Computed values

At the mBEEF level, orthorhombic TiCoCu (Cmcm, no. 63) shows a density of states within about 0.2 eV of the Fermi level of 0.401 states/eV per atom.

According to PBEsol, trigonal AgInTe$_{2}$ (P3m1, no. 156) (+1.6% biaxial strain in the (0001) plane) has a calculated band gap of 0.00 eV. Experiment gives unstrained AgInTe2 (chalcopyrite, I-42d) a band gap of 0.96 eV.

According to r2SCAN+D3(BJ), monoclinic C$_{4}$H$_{4}$I$_{2}$CdN$_{2}$ (C2/c, no. 15) has an energy of formation of -0.19 eV per atom.

According to HSE06, In2AgSb (Amm2) (on the lattice of In2AuSb) (remark: doubtful) has a density of states within about 0.2 eV of the Fermi level of 0.270 states/eV per atom.

At the WC level, tetragonal InMnGe (P4/nmm, no. 129) shows a net moment of 0.78 μB per atom.

According to SevenNet-0 (machine-learned potential), tetragonal Ba$_{2}$Cu$_{4}$Zn$_{3}$Ga (P$\bar{4}$m2, no. 115) has an energy of formation of -0.17 eV per atom.

At the LDA level, orthorhombic C$_{2}$H$_{4}$S$_{2}$ (Pna2$_{1}$, no. 33) (+1.5% shear strain between [010] and [100]) (remark: doubtful: the cell may not be fully relaxed) shows a mean electron mass of 2.36 electron masses.

According to r2SCAN, trigonal Ga$_{2}$NSb (P3m1, no. 156) (at 10 GPa) has a lowest optical phonon at the zone centre (negative if imaginary) of 40.17 cm⁻¹.

According to PBEsol, Mg3SSe2 (P3m1) has a hole mass (harmonic mean over directions) of 0.771 m_e, a shear modulus (Hill average) of 15.40 GPa, a Young's modulus (Hill average) of 41.97 GPa, an elastic constant C11 of 73.83 GPa and an elastic constant C12 of 43.55 GPa.

At the LDA level, rhombohedral Ga$_{3}$Al$_{5}$P$_{7}$As (R3m, no. 160) shows a calculated band gap of 1.35 eV.

According to r2SCAN, tetragonal Hf$_{3}$Mn$_{2}$Pd (P4/mmm, no. 123) (+2% biaxial strain in the (110) plane, other dimensions held) has a density of states within about 0.2 eV of the Fermi level of 0.424 states/eV per atom and a mean in-plane stress, positive in tension of 7.190 GPa.

According to PBEsol, monoclinic CuHgTlTe$_{3}$ (Cm, no. 8) has a lowest optical phonon at the zone centre (negative if imaginary) of 26.56 cm⁻¹.

At the r2SCAN level, Mn2Rh3Sb (P-3m1) (remark: without LO-TO splitting) shows a top optical phonon of 229 cm⁻¹.

According to BEEF-vdW, Fe6NiPtN2 (P4/mmm) (P4/mmm order with 67% unlike pairs) has a net moment of 1.63 μB per atom.

According to LDA, orthorhombic PdNiCuSn (Pmmm, no. 47) (+1.2% shear strain between [001] and [010]) has a lowest optical phonon at the zone centre (negative if imaginary) of 115.9 cm⁻¹.

According to r2SCAN, orthorhombic HfSnS$_{2}$Te$_{2}$ (Imma, no. 74) (-1.2% biaxial strain in the (001) plane) has a volume of 27.8 Å³ per atom.

At the HSE06 level, tetragonal NbRu$_{4}$Mo$_{5}$ (P4/mmm, no. 123) (remark: doubtful: it includes the strain energy of another functional's geometry) shows an energy of formation of 0.21 eV per atom.

According to r2SCAN, tetragonal Zr$_{4}$VGe$_{3}$ (I4/mcm, no. 140) has a volume of 18.3 Å³ per atom.

According to r2SCAN, rhombohedral NaYIn$_{2}$I$_{6}$ (R3, no. 146) has a calculated smallest direct gap of 3.075 eV.

According to MACE-MPA-0 (machine-learned potential), tetragonal HfRh$_{4}$Ag$_{2}$Si (P4/mmm, no. 123) has an elastic constant C44 of 67.52 GPa, a Poisson's ratio (Hill average) of 0.383, a longitudinal speed of sound in a polycrystal of 4.705 km/s, a transverse speed of sound in a polycrystal of 2.048 km/s and an elastic Debye temperature of 277.6 K.

According to r2SCAN, L10 VRh (+1% uniaxial strain along [100]) has a lattice constant c of 3.606 Å, a density of 9.491 g/cm³, a mean distance to the nearest neighbour of 2.643 Å, a shortest distance from V to its first shell of neighbours of 2.643 Å, a longest distance from V to its first shell of neighbours of 2.746 Å and a mean transverse strain of -0.270 %. When unstrained VRh (P4/mmm) is measured, a = 2.749, c = 3.595 Å (diffraction).

According to LDA, rhombohedral SrBi$_{2}$S$_{4}$ (R3m, no. 160) (R3m order with 10% unlike pairs) (remark: doubtful: it includes the strain energy of another functional's geometry) has an energy relative to the R-3m order with 40% unlike pairs of 86.67 meV/atom.

According to PET-OMat-S (machine-learned potential), rhombohedral Mg$_{4}$PdAu$_{2}$ (R$\bar{3}$m, no. 166) has an energy of formation of -0.60 eV per atom.

According to PBEsol, trigonal MgHg$_{4}$S$_{5}$ (P3m1, no. 156) has an energy of formation of -0.42 eV per atom.

At the PBEsol level, rhombohedral Ta$_{2}$VFe$_{3}$ (R$\bar{3}$m, no. 166) (+4.5% biaxial strain in the (0001) plane, other dimensions held) shows a density of states within about 0.2 eV of the Fermi level of 1.204 states/eV per atom, a spin polarisation near the Fermi level of -5.90 %, a largest spin moment on one atom of 0.966 μB, an orbital moment of the most magnetic element of 0.084 μB, an energy relative to the unstrained cell of 82.90 meV/atom and a mean in-plane stress, positive in tension of 20.92 GPa.

At the r2SCAN level, MAX-phase Nb$_{2}$GaC (-1% uniaxial strain along [0001]) shows a lattice constant a of 3.149 Å, a lattice constant c of 13.42 Å, a density of 7.714 g/cm³, a mean distance to the nearest neighbour of 2.341 Å, a shortest distance from Ga to its first shell of neighbours of 2.809 Å and a longest distance from Ga to its first shell of neighbours of 3.149 Å. Measurements on unstrained Nb2GaC (P63/mmc) find a = 3.13, c = 13.56 Å and a density of 7.73 g/cm³.

At the rev-vdW-DF2 level, trigonal WVSTe$_{3}$ (P3m1, no. 156) (on the lattice of WMoSTe3) shows a net moment of 0.13 μB per atom.

At the MS1 level, fcc Ar (Fm-3m) (remark: doubtful) shows a hole mass (harmonic mean over directions) of 2.876 m_e.

According to r2SCAN, tetragonal Sr$_{3}$AsClBr$_{2}$ (P4/mmm, no. 123) (+0.5% biaxial strain in the (001) plane) has a hole mass (harmonic mean over directions) of 0.422 m_e, an energy relative to the unstrained cell of 0.357 meV/atom and a mean in-plane stress, positive in tension of 0.438 GPa.

According to LAK, Cd3HgS3Se (P4/mmm) has a volume of 22.5 Å³ per atom.

At the PET-MAD-S 1.6 (machine-learned potential) level, trigonal Ga$_{5}$AlN$_{3}$As$_{3}$ (P3m1, no. 156) (+1.2% biaxial strain in the (0001) plane) shows a volume of 16.8 Å³ per atom.

According to WC, monoclinic Zn$_{2}$Sb$_{2}$O$_{7}$ (C2/m, no. 12) has a calculated smallest direct gap of 1.984 eV.